SevenNet-l3i5 (machine-learned potential) gives NiCuAl3 (P-3m1, No. 164) a compression modulus of 130 GPa. PBEsol predicts that Ga2S2Te (I41md) (+1.2% biaxial strain in the (001) plane) (remark: doubtful) has a direction-averaged hole mass m_h (harmonic mean) of 0.515 mₑ. PET-OMat-S (machine-learned potential) gives NbRuCo (Imma, No. 74) a formation enthalpy of -0.09 eV/atom. PBE+D3(BJ) predicts that WMoS3Se (P3m1) (-3% uniaxial strain along [1-100]) has a V/N of 17.6 Å³ per atom. PET-OMAD-S (machine-learned potential) predicts that MgCd3O4 (P3m1, No. 156) (uniaxial strain ε = -1% along [0001]) has an E_strained − E_unstrained of 0.351 meV atom⁻¹ and a σ_uniaxial (tensile > 0) of -0.708 GPa. PBE+D3(BJ) gives TlGaSeTe (R3m, No. 160) a V/N of 29.6 Å³ per atom. PBE predicts that CrWN2 (Pmm2, No. 25) (applied [010]–[001] shear of +1.5%) (remark: doubtful) has a calculated energy band gap of 0.00 eV. MACE-MPA-0+D3(BJ) (machine-learned potential) gives YScGaN3 (Imm2, No. 44) ((001) in-plane biaxial strain of -1.5%) an E_strained − E_unstrained of 6.460 meV atom⁻¹ and a ⟨σ_∥⟩ (tension positive) of -6.013 GPa. PBE gives GeSiO4 (C2221, No. 20) (applied [010]–[100] shear of +1.2%) an electron effective mass m* of 0.54 mₑ. PBEsol gives antifluorite Rb2S (Fm-3m) a V/N of 37.7 Å³ per atom. Experiment gives Rb2S (Fm-3m) a volume of 37.31 Å³/atom (diffraction). optB88-vdW gives a 2D slab of Sn3S2Se4 (remark: doubtful) a VBM depth below vacuum of 6.23 eV. MACE-MPA-0 (machine-learned potential) predicts that BaSrTiSnO6 (P42/mmc, No. 131) (remark: doubtful: the cells may differ in a second way, such as a distortion that only some of them made, so their differences needn't come from the stated change) has an energy relative to the I-4 ordering of -2.419 meV atom⁻¹. PET-OMAD-S (machine-learned potential) predicts that beta-silicon nitride (applied [11-20]–[1-100] shear of +1.5%) has an E_strained − E_unstrained of 0.775 meV atom⁻¹ and a shear stress σ_s of 1.575 GPa. PBEsol predicts that Ga2Si2O7 (Fd-3m, No. 227) (at p = 6 GPa) has a calculated energy band gap of 1.77 eV. PBE gives a sheet of MoS2 a calculated energy band gap of 1.68 eV. r2SCAN predicts that Li2ThN2 (P-3, No. 147) (at p = 6 GPa) has a V/N of 12.4 Å³ per atom. Measurements on Li2ThN2 (P-3) at ambient pressure find a volume of 13.11 Å³/atom (diffraction).